orthorhombic C6H6O7 in P212121, under an applied pressure of 0.5 GPa | r²SCAN+rVV10 (remark: doubtful) | me*: 5.36 mₑ
PtZn8 in I4/mmm, +2% biaxial strain in the (001) plane | DFT (PBEsol) (remark: doubtful) | elastic strain energy: 3.265 meV per atom
triclinic WSBr4 (tungsten sulfide tetrabromide) in P-1, lattice fixed to that of WSCl4 | HSE12s | calculated electronic band gap: 1.8 eV
tetragonal SnO2 (tin(IV) oxide) in I-42d | HSE06 hybrid DFT | volume: 23 Å^3/atom; vs observed: SnO2 (P42/mnm): volume = 11.91 Å³/atom (diffraction)